A 2D form of carbon (in-plane uniaxial ε = +4.8%, ⊥ shortest lattice translation) was studied in LCBOP (force field) (remark: without LO-TO splitting), where its maximum zone-center phonon frequency (no LO-TO splitting) equals 1510 1/cm.
Within GFN1-xTB (tight binding), GeSi9 (Cm) (remark: doubtful) is found to have an electron effective mass of 0.37 m0.
Co3TaAl2 (Cm) was studied in PET-OMat-S (machine-learned potential), where its lowest zone-centre optic mode frequency (negative when imaginary) equals 95.68 1/cm.
Within r2SCAN, Li4GeCO6 (C2) (at p = 12 GPa) is found to have a direction-averaged hole mass mh (harmonic mean) of 1.643 m0.
Within revPBE, PtCoFe6 (P4/mmm) is found to have a density of electronic states g(E) within roughly 0.2 eV on either side of the Fermi level of 0.613 states/eV per atom, a spin polarization around the Fermi energy of -46.37 % and a highest spin moment of any atom of 2.726 μ_B.
Ge5Si (P3m1) (under biaxial strain of +1% in the (0001) plane) was studied in Tersoff (force field), where its mean atomic volume equals 23 Å3/atom.
Within LDA, WTeO3Se3 (Cmm2) (at 3 GPa) is found to have an a-axis length of 7.639 Å, a cell length b of 9.237 Å, a unit-cell parameter c of 5.285 Å, a ρ_calc of 5.311 g/cm³, an average nearest-neighbour interatomic distance of 2.095 Å and a d_min(W–first shell) of 1.725 Å.
B2 RuV (under biaxial strain of -2% in the (001) plane) was studied in SevenNet-l3i5 (machine-learned potential), where its lowest zone-centre optic mode frequency (negative when imaginary) equals 58.37 1/cm.
silicon carbide (P-6m2) was studied in GFN1-xTB (tight binding), where its electron effective mass equals 0.84 m0. When SiC (α, P63mc) is measured, the electron mass is 0.6 m_e (averaged effective mass).
Within PBE, GaAlIn2O6 (R3) (under biaxial strain of -2% in the (0001) plane) is found to have a strain perpendicular to the (0001) plane of 1.543 %.
Within PBE, strontium iodide (Fm-3m) (under biaxial strain of -1.5% in the (001) plane) is found to have a calculated Eg^dir of 3.069 eV.
Ta3ZrC4 (R-3m) was studied in PBEsol, where its calculated bandgap energy equals 0.0 eV.
Within PBEsol, NbPb2InO6 (P4/mmm) (remark: doubtful) is found to have an electron effective mass of 0.44 m0.
Within LDA, epsilon-InSe (P-6m2) (remark: doubtful: it includes the strain energy of another functional's geometry) is found to have a formation energy from the elements of -0.5 eV per atom. As measured, InSe (phase not stated) has a formation enthalpy of -28.2 kcal/mol (298 K, combustion calorimetry).
WNbO4 (I-4m2) was studied in PBE, where its mean atomic volume equals 12 Å3/atom.
Pt2Co3Fe5 (R-3m) was studied in EAM (force field), where its mean atomic volume equals 12 Å3/atom.
Within MACE-MPA-0 (machine-learned potential), rutile nickel fluoride is found to have a bulk modulus of 101 GPa. Experimentally, it has a bulk modulus of 119 GPa.
NiAs-type niobium monosulfide (under biaxial strain of +3% in the (0001) plane) was studied in LDA, where its lowest zone-centre optic mode frequency (negative when imaginary) equals 157.7 1/cm.
A 2D form of ScSb3SeTe5 was studied in PET-OMAD-S (machine-learned potential) (remark: without LO-TO splitting), where its maximum zone-center phonon frequency (no LO-TO splitting) equals 233 1/cm.
Pb3S2Se (P-3m1) was studied in PBEsol, where its bulk modulus equals 58 GPa.
strontium aluminum tantalate (P4/mmm) (under biaxial strain of +2% in the (001) plane) was studied in HSE06@PBE, where its calculated bandgap energy equals 3.0 eV.
Zn6SSe5 (P3m1) was studied in PBE, where its formation energy from the elements equals -0.7 eV per atom.
Within PBE, a 2D form of MgCdCl4 (strained +1.6% along both in-plane axes) is found to have an IP of 8.0 eV.
Within PBE, TiTaCr2C2 (P4mm) is found to have a density of electronic states g(E) within roughly 0.2 eV on either side of the Fermi level of 0.413 states/eV per atom.
Within HSE06, TiZrSr2O6 (P4/mmm) is found to have a calculated bandgap energy of 3.3 eV.
Within MACE-MPA-0 (machine-learned potential), Mo4IrPt2Ag (Pmm2) (+1.5% biaxial strain in the (001) plane, other dimensions held) is found to have a strain energy per atom of 13.04 meV/atom and a half-trace of the in-plane stress tensor (compression negative) of 8.548 GPa.
calcite-type VBO3 (R-3c) was studied in SCAN, where its calculated bandgap energy equals 0.6 eV.
Within r2SCAN, FeCsAs3O9 (P-6c2) is found to have a highest spin moment of any atom of 3.940 μ_B.
Cs2HfCl6 (Fm-3m) was studied in TPSS, where its mean atomic volume equals 35 Å3/atom.
alpha-gallium phosphate was studied in r²SCAN+D3(BJ)-ATM, where its mean atomic volume equals 13 Å3/atom. Experimentally, it has a volume of 12.74 Å³/atom (293 K, diffraction).
Within SevenNet-0+D3(BJ) (machine-learned potential), Sc2I3Br3 (R3) (remark: without LO-TO splitting) is found to have a maximum zone-center phonon frequency (no LO-TO splitting) of 228 1/cm.
Within PBE, AlIn3Pt2 (Cmmm) (under biaxial strain of -3% in the (001) plane) is found to have a calculated bandgap energy of 0.0 eV.